tetragonal ordered MgS0.5Te0.5 (I-42d), external pressure of 2 GPa | r2SCAN0 | calculated minimum vertical band gap: 4.480 eV
trigonal Hf2TiSnC4 (P3m1) | r2SCAN meta-GGA | calculated minimum vertical band gap: 1.401 eV
rhombohedral ThNF (R-3m) | optPBE-vdW | calculated minimum vertical band gap: 2.305 eV; vs experiment: band gap 3.0 eV (approximate experimental value)
CaIn2TiO6 (R3), at 6 GPa | HSE06 hybrid DFT | calculated minimum vertical band gap: 4.588 eV
orthorhombic MgY2O4 (Cmce) | HLE17 | calculated minimum vertical band gap: 4.815 eV
orthorhombic CsBi2F7 (Cmmm), +0.75% strain applied along the [001] axis | HSE06 hybrid DFT | calculated minimum vertical band gap: 4.848 eV | total energy per atom referenced to zero strain: 0.471 meV atom⁻¹ | axial stress under uniaxial loading (tensile positive): 1.010 GPa
monoclinic SrBi2O4 (C2/m) | HISS | calculated minimum vertical band gap: 3.297 eV
Cu2CdGeTe4 (I-42m), at 1.5 GPa | r2SCAN meta-GGA | calculated minimum vertical band gap: 0.252 eV
clinosafflorite (CoAs2), -1% strain applied along the [010] axis | HSE06 hybrid DFT | calculated minimum vertical band gap: 0.388 eV; vs experiment: unstrained CoAs2 (P21/c): band gap 0.35 eV (thermal gap, approximate)
cubic CuBC4N4 (P-43m), (001) biaxial strain, ε_∥ = -2.4%, ε_⊥ = 0 | HISS | calculated minimum vertical band gap: 5.722 eV
rhombohedral AlN (R3m) | HSE06 hybrid DFT | calculated minimum vertical band gap: 5.611 eV; vs experiment: AlN (F-43m): smallest direct gap 5.93 eV (film, spectroscopic ellipsometry)
tetragonal GaAl4As2Bi3 (I-4m2), at the lattice parameters of GaAl4As2Sb3 | PBE0 | calculated minimum vertical band gap: 1.556 eV